[rev-vdW-DF2] SnBa2S3 in C2/c, monoclinic: electron effective mass = 0.66 electron masses
[HISS] Li5H4F in R-3m, rhombohedral: theoretical band gap = 5.36 eV
[r²SCAN] CuPSe in Pmn21, orthorhombic: density = 5.428 g/cm³, mean distance to the nearest neighbour = 2.257 Å, lattice constant a = 3.599 Å, lattice constant b = 5.032 Å, lattice constant c = 5.860 Å, mean distance from the Cu site to its 6 nearest neighbours = 2.497 Å
[GGA-PBEsol] Cd4K2Cs2AsP3 in Cm, monoclinic, pressurized to 1 GPa: volume = 28.8 Å³ per atom
[r2SCAN+SOC] T′-lanthanum cuprate in I4/mmm, tetragonal, ε_biax = -2.25% in the (100) plane (remark: doubtful: the cell isn't fully relaxed): volume = 14.0 Å³ per atom; vs lab value: unstrained La2CuO4 (Cmce): volume = 13.58 Å³/atom (diffraction)
[HSE06] LaAl in P21/m: density of states within about 0.4 eV of the Fermi level = 0.811 states/eV per atom, highest zone-centre vibration of the computed cell = 319.2 cm⁻¹
[r²SCAN] Cu8Ru in I4/mmm, tetragonal, pressurized to 3 GPa: density of states within about 0.2 eV of the Fermi level = 0.631 states/eV per atom
[GGA-PBEsol] Ta2ZrCN2 in I4mm, tetragonal: formation energy = -1.21 eV per atom
[MS-PBEl] Ga2B2AsPSb2 in C2: theoretical band gap = 0.48 eV
[r²SCAN] rutile tin dioxide, ε_biax = +1.2% in the (110) plane: volume = 12.3 Å³ per atom; vs lab value: unstrained SnO2 (P42/mnm): volume = 11.91 Å³/atom (diffraction)
[rVV10] Ga3AlSe4F4 in P3m1, trigonal: density = 3.963 g/cm³, mean distance to the nearest neighbour = 2.001 Å, lattice constant a = 7.729 Å, lattice constant c = 5.087 Å, mean distance from the Se site to its 3 nearest neighbours = 2.464 Å
[GGA-PBEsol] ZnSr2 in I4/mmm, tetragonal: phonon-limited resistivity at 300 K = 20.5 μΩ cm